MgPdF4 (Cmmm), (010) surface, 6.7 Å film
functional: PBEsol
density of states within about 0.2 eV of the Fermi level: 1.165 states/eV per atom

FeWO4Cl (P4/nmm)
functional: vdW-DF-cx
remark: not the ground state
net moment: 0.71 μB/atom

Ca3Au9Sn2 (C2/m), neutral Au_Sn, 28 atoms per supercell, pure elements as reference
functional: PBEsol
defect formation energy: 0.39 eV

KNa2P (Fm-3m), (110) surface, 5.1 Å film
functional: LDA
remark: doubtful: it includes the strain energy of another functional's geometry
surface energy: 0.41 J/m2

MoAu5 (Amm2)
functional: WC
calculated band gap: 0.00 eV

Hf6O (C2/m), S_O, 1 of 4 replaced
functional: r2SCAN
lattice constant a: 5.584 Å
lattice constant b: 9.683 Å
lattice constant c: 5.180 Å
mean distance from the doped site to its 6 nearest neighbours: 2.418 Å
change in volume per atom: 2.815 %

silver zinc phosphate (I-4), Sn_P, 1 of 5 replaced
functional: PBEsol
substitution energy: 5.59 eV

YRu4P2 (P42/mnm), Os substituting for Ru, 1 in 16
functional: vdW-DF2
remark: doubtful: it includes the strain energy of another functional's geometry
substitution energy: 0.37 eV

ordered MoS0.5Se1.5 (Pmm2)
functional: evGW0@r²SCAN
calculated widest gap near the Fermi level: 1.229 eV
calculated gap between filled and empty levels: 1.229 eV

RhAu2Bi4 (C2/m), neutral Rh_Au (next to 2 Au and 6 Bi), 28-atom simulation cell
functional: r2SCAN
mean outward shift of the defect site's first shell of neighbours: -0.139 Å
largest shift of a host atom: 0.278 Å

VCo4Al5 (P4/mmm), (110) slab, film thickness 4.0 Å
functional: r2SCAN
work function: 4.66 eV

L10 VRh, (110) slab, film thickness 3.8 Å
functional: vdW-DF
work function: 4.19 eV

CsFe2Se3 (Cmcm)
functional: HISS
largest spin moment on one atom: 2.966 μB
measured: ordered moment 1.705 μB (single crystal, for Fe, 4 K, single-crystal neutron diffraction)

TiO2-II (Pbcn), Y substituting for Ti, 1 in 8
functional: r2SCAN
net spin moment of the cell: 1 μB
largest spin moment on one atom: 0.234 μB

RuPb8 (P-62m)
functional: HISS
density of states within about 0.4 eV of the Fermi level: 0.379 states/eV per atom

Mn5Al (Cmmm), (100) slab, film thickness 3.9 Å
functional: r2SCAN
density of states within about 0.2 eV of the Fermi level: 0.964 states/eV per atom
spin polarisation near the Fermi level: -31.97 %
largest spin moment on one atom: 3.448 μB

BaMg4Pd (Pmma), neutral V_Pd, 24-atom simulation cell
functional: r2SCAN
mean outward shift of the defect site's first shell of neighbours: 0.068 Å
largest shift of a host atom: 0.130 Å

Y4Sc3InN8 (Imm2), Hf_Y (site 4 of 4), 1 of 8 replaced
functional: r2SCAN
calculated widest gap near the Fermi level: 0.616 eV
calculated gap between filled and empty levels: 0.000 eV

Ga6Al2N7P (P3m1), neutral P_N (site 5 of 7), 48-atom simulation cell
functional: HSE06
density of states within about 0.4 eV of the Fermi level: 0.040 states/eV per atom

La2Pt3PdSn2 (P3m1), (11-20) slab, film thickness 11.5 Å
functional: rMS-RPBEl
work function: 3.52 eV

L-Mg2NF, (110) slab, film thickness 4.4 Å
functional: PBEsol
ionization energy: 4.30 eV

Sn2Pb3Se5S (C2/m)
functional: PET-MAD-S 1.6 (machine-learned potential)
volume: 29.4 Å³/atom

Y4Ag3Zn (P4/mmm), (110) surface, 12.6 Å film
functional: r²SCAN+D3(BJ)
remark: doubtful: it includes the strain energy of another functional's geometry
surface energy: 1.32 J/m2

WPt6Zn (P4/mmm), neutral V_Zn, 32 atoms per supercell, pure elements as reference
functional: r2SCAN
defect formation energy: 1.78 eV

HfSnTe4 (Cmc21), neutral V_Hf, 36 atoms per supercell, pure elements as reference
functional: r²SCAN+D3(BJ)
defect formation energy: 4.33 eV

Hf3Ge2 (P4/mbm)
functional: LDA
density of states within about 0.4 eV of the Fermi level: 0.680 states/eV per atom

strontium thioaluminate (I422)
functional: PBEsol
mean electron mass: 0.45 m_e

Hf2ZrSiC4 (P3m1), neutral Hf_Zr, 32-atom simulation cell
functional: HSE06
mean outward shift of the defect site's first shell of neighbours: -0.012 Å
largest shift of a host atom: 0.025 Å

Cu10Sn3 (P63/m), Ni substituting for Cu (site 1 of 4), 1 in 20
functional: PET-OMat-S (machine-learned potential)
substitution energy: -0.03 eV

Fr5AuBr4 (I4/mmm)
functional: r2SCAN
hole mass (harmonic mean over directions): 0.794 m_e

Ba3AgSb2O9 (P-3m1), neutral Ag_Sb, 45-atom simulation cell
functional: r²SCAN+D4
remark: doubtful: a missing or small moment may come from starting with too little spin, or none
density of states within about 0.4 eV of the Fermi level: 0.184 states/eV per atom

RbCrCl3 (C2/c), Bi_Cr (site 2 of 2), 1 of 8 replaced
functional: LDA
remark: not the ground state
calculated gap between filled and empty levels: 0.401 eV